Q: What does HSE06+BSE give for orthorhombic calcium stannate (CaSnO₃) in #74?
A: The refractive index at λ = 589 nm from the Bethe–Salpeter equation is 2.022.

Task: estimate the PBEsol result for monoclinic Nb₂CoPd₃ in #5.
Answer: density 10.68 g/cm3, average nearest-neighbor distance 2.697 Å, lattice parameter along the a axis 4.715 Å, b-axis length 8.305 Å, length of lattice vector c 4.705 Å and lattice parameter β (conventional cell) 107.7 °

Task: estimate the PET-OMAD-S (machine-learned potential) result for tetragonal LaAl₄ in #139.
Answer: formation energy per atom -0.25 eV atom⁻¹
When LaAl4 (phase not stated) is measured, the formation enthalpy is -42.2 kcal/mol (298 K).

Task: estimate the HSE06 result for tetragonal TaPt₃Zn₂ in #123 (with the lattice vectors of VPt₃Zn₂).
Answer: density of states within about 0.2 eV of the Fermi energy 0.259 states/eV per atom

Task: estimate the r2SCAN result for tetragonal BaMgZnGa₂ in #119 (-1% strain applied along the [110] axis).
Answer: calculated Eg 0.00 eV

Task: estimate the r2SCAN result for monoclinic Ba₂SrZn₃O₆ in #5.
Answer: orientationally averaged effective hole mass (harmonic average) 2.250 m₀, frequency of the highest optical mode at Γ in the computed cell 640.2 1/cm and ΔE_mix vs. P3121 BaZnO₂ and P3121 SrZnO₂ 1.794 meV per atom

Task: estimate the r2SCAN result for cubic Co₃NiAl₈ in #221.
Answer: formation energy per atom -0.26 eV atom⁻¹

Task: estimate the HSE06 result for orthorhombic PtCuAsS₂ in #36 (remark: doubtful).
Answer: calculated Eg 0.56 eV

Q: What does LDA give for tetragonal Mg₂La₂Sb₂N in #139?
A: The density of states within about 0.2 eV of the Fermi energy is 0.345 states/eV per atom.

Task: estimate the PBEsol result for NaLi3Cl2I2 in C2.
Answer: mean atomic volume 27.5 Å^3/atom

Task: estimate the LDA result for rhombohedral tantalum diselenide (TaSe₂) in #166.
Answer: density of states within about 0.2 eV of the Fermi energy 0.563 states/eV per atom and mean carrier speed at the Fermi energy 4.814 10⁵ m/s

Task: estimate the GFN1-xTB (tight binding) result for rhombohedral InAlP₂ in #160 (biaxially strained by +3% in the (112̄0) plane).
Answer: mean atomic volume 24.8 Å^3/atom

Q: What does PET-MAD-S 1.6 (machine-learned potential) give for orthorhombic InGa₂P₃ in #36 (biaxially strained by -1.2% in the (100) plane)?
A: The strain energy per atom is 3.141 meV per atom and the mean in-plane stress (negative in compression) is -1.937 GPa.

Q: What does PBEsol give for cubic CaSc₃N in #221?
A: The bulk modulus B0 is 74 GPa.

Q: What does HSE06 give for rhombohedral Al₅AsSb₄ in #160?
A: The calculated Eg is 1.07 eV.

Q: What does r2SCAN give for orthorhombic tantala (Ta₂O₅) in #65 ([001], [100] shear strain component = +4.5%) (remark: without LO-TO splitting)?
A: The highest Γ-point phonon frequency is 859 1/cm.

Q: What does r2SCAN give for orthorhombic B₅N₃AsP in #38?
A: The average distance between As and its 4 nearest neighbours is 2.020 Å.

Q: What does PBEsol give for Cu2As in Fm-3m?
A: The mean atomic volume is 14.9 Å^3/atom.
In experiments on Cu2As (P4/nmm), the volume is 14.21 Å³/atom (diffraction).

Q: What does PET-OMat-S (machine-learned potential) give for rhombohedral In₃Ga₄P₆As in #160 (remark: without LO-TO splitting)?
A: The highest Γ-point phonon frequency is 359 1/cm.

Task: estimate the rVV10 result for BClBrI in P21/m (at 2 GPa).
Answer: calculated Eg 2.71 eV

Task: estimate the HSE06 result for rhombohedral HgZn₃SeTe₃ in #160 (with the lattice vectors of HgZn₃STe₃).
Answer: calculated Eg 0.76 eV

Task: estimate the r2SCAN result for trigonal HfSi₄C₅ in #156.
Answer: static dielectric constant κ 12.8

Task: estimate the PBEsol result for monoclinic Pb₅SeTe₄ in #12.
Answer: formation energy per atom -0.40 eV atom⁻¹

Q: What does PBEsol give for tetragonal SnSi₂ in #141 (biaxially strained by +0.8% in the (110) plane)?
A: The mean atomic volume is 24.6 Å^3/atom.

Q: What does DD-r2SCANH give for KInI2 in R3m?
A: The calculated Eg is 3.92 eV.

Q: What does r2SCAN give for orthorhombic GaAlAs₂ in #26?
A: The lattice parameter along the a axis is 4.004 Å, the b-axis length is 6.922 Å, the length of lattice vector c is 6.589 Å, the density is 4.483 g/cm3 and the average nearest-neighbor distance is 2.453 Å.

Q: What does PBEsol give for rhombohedral Cd₄SnTe₅ in #166?
A: The density of states within about 0.2 eV of the Fermi energy is 0.222 states/eV per atom, the G_VRH is 25.14 GPa, the Hill Young's modulus EH is 65.32 GPa, the stiffness matrix element C11 is 86.83 GPa, the stiffness matrix element C12 is 36.32 GPa and the stiffness matrix element C13 is 39.66 GPa.

Q: What does AFQMC give for monoclinic TlAsF₄ in #5?
A: The atomization energy per atom is 3.565 eV atom⁻¹.

Q: What does PBEsol give for Li2Na2SeTe in P4mm (remark: without LO-TO splitting)?
A: The highest Γ-point phonon frequency is 368 1/cm.

Q: What does TM give for Ta4Nb5 in P-3m1 (on the lattice of Ta4W5)?
A: The density of states within about 0.2 eV of the Fermi energy is 1.254 states/eV per atom.

Task: estimate the HSE03 result for TiWGe2Si2 in F222.
Answer: mean atomic volume 14.5 Å^3/atom

Task: estimate the LDA result for hexagonal SiGe in #187 ([0001], [112̄0] shear strain component = +3.6%) (remark: without LO-TO splitting).
Answer: highest Γ-point phonon frequency 464 1/cm
Measurements on Si0.5Ge0.5 (diamond-type random alloy, Fd-3m) find a highest zone-centre phonon of 490 cm⁻¹ (film, 300 K, Raman scattering).